| compound | symmetry | case | expt. | functional | result |
|---|---|---|---|---|---|
| rocksalt yttrium monotelluride | Fm$\bar{3}$m, #225 | - | - | DFT (r2SCAN) | theoretical density 6.14 g/cm^3; cohesive energy per atom 4.72 eV per atom; total DOS at the Fermi energy 0.574 per eV per atom |
| Ca7GeRu16O48 | P31m | - | - | DFT (r2SCAN) | magnetic moment 0.0 Bohr magnetons per atom |
| CoFe$_{5}$Ga$_{2}$ | P$\bar{4}$m2, #115 | (111) face | - | DFT (r2SCAN) | surface energy σ 2.1 J/m² |
| calcium metatantalate (CaTa$_{2}$O$_{6}$) | Pnma, #62 | - | - | DFT (r2SCAN) | theoretical density 7.41 g/cm^3; formation energy with respect to competing phases -29 meV/atom; cohesive energy per atom 7.18 eV per atom |
| CMg$_{2}$Ni$_{4}$ | I4$_{1}$/amd, #141 | - | - | DFT (PBEsol) | formation energy per atom -0.2 eV per atom |
| B$_{6}$Nb$_{2}$Tm | P6/mmm, #191 | - | - | DFT (r2SCAN) | theoretical density 7.87 g/cm^3; formation energy with respect to competing phases -2 meV/atom; total DOS at the Fermi energy 0.21 per eV per atom |
| As$_{12}$Be$_{8}$P$_{4}$Si$_{7}$V | P1, #1 | - | - | DFT (r2SCAN) | cell volume per atom 18 Å^3/atom |
| Co$_{2}$Fe$_{2}$Ge | R$\bar{3}$m, #166 | - | - | DFT (r2SCAN) | shear modulus μ 89 GPa; Young's modulus 229 GPa |
| HfN$_{6}$Sc$_{5}$ | C2/m, #12 | - | - | DFT (r2SCAN) | formation energy per atom -2.2 eV per atom |
| α-niobium(IV) oxide | I4$_{1}$/a, #88 | (100) face | - | DFT (r2SCAN) | surface energy σ 1.0 J/m² |
| BMn$_{3}$ | Cmcm, #63 | - | - | DFT (r2SCAN) | theoretical density 6.77 g/cm^3; formation energy with respect to competing phases 18 meV/atom; cohesive energy per atom 4.19 eV per atom; total DOS at the Fermi energy 0.23 per eV per atom |
| ZrNb3Al2C2 | P3m1 | - | - | DFT (r2SCAN) | cell volume per atom 15 Å^3/atom |
| copper(I) gallium oxide (CuGaO$_{2}$) | Pna2$_{1}$, #33 | - | band gap 1.47 eV (powder, diffuse reflectance absorption edge) | hybrid DFT (HSE06) | theoretical E$_{g}$^dir 1.55 eV; theoretical energy gap including spin-orbit interaction 1.39 eV |
| Ca11(CN2)2N6 | P42/mnm | - | - | DFT (r2SCAN) | theoretical density 2.68 g/cm^3; formation energy with respect to competing phases 3 meV/atom; cohesive energy per atom 4.74 eV per atom |
| Tl3(CO3)F | P63/m | - | - | DFT (r2SCAN) | magnetic moment 0.0 Bohr magnetons per atom |
| AlGe$_{5}$NiY$_{2}$ | Amm2, #38 | (011) face, non-spin-polarized | - | DFT (r2SCAN) | surface energy σ 1.1 J/m² |
| SrCa(CO3)2 | P21/m | - | SrCa(CO3)2 (Pmc21): volume 12.24 Å³/atom (diffraction) | DFT (r2SCAN) | cell volume per atom 12 Å^3/atom |
| N$_{4}$SiTi$_{6}$ | Cmcm, #63 | (130) face | - | DFT (r2SCAN) | F adsorption energy (r2SCAN) -2.615 eV |
| Bi$_{3}$MnRh | Cmmm, #65 | - | - | DFT (r2SCAN) | interlayer sliding barrier 2.60 meV/Å^2; interlayer sliding barrier (at the harder gap if there are two) 2.60 meV/Å^2 |
| Ba2InO3I | P4/nmm | - | - | DFT (r2SCAN) | shear modulus μ 21 GPa; Young's modulus 52 GPa |
| In$_{4}$O$_{9}$Sc$_{2}$ | P$\bar{3}$c1, #165 | - | - | DFT (r2SCAN) | bulk modulus B$_{0}$ 181 GPa |
| Mn$_{5}$O$_{8}$ | C2/m, #12 | (31$\bar{1}$) face | - | r2SCAN+U | H$_{2}$O adsorption energy at a metal or metalloid cation site -0.95 eV; NH$_{3}$ adsorption energy at a metal or metalloid cation site -1.38 eV; E$_{ads}$(H$_{2}$O) − E$_{ads}$(NH$_{3}$) on a metal or metalloid ion 0.43 eV |
| Hf$_{3}$Pb | I4/mmm, #139 | - | - | DFT (r2SCAN) | magnetic moment 0.0 Bohr magnetons per atom |
| Ga$_{5}$Pd$_{5}$Y$_{2}$ | Pmmm, #47 | (011) face | - | DFT (r2SCAN) | surface energy σ 1.3 J/m² |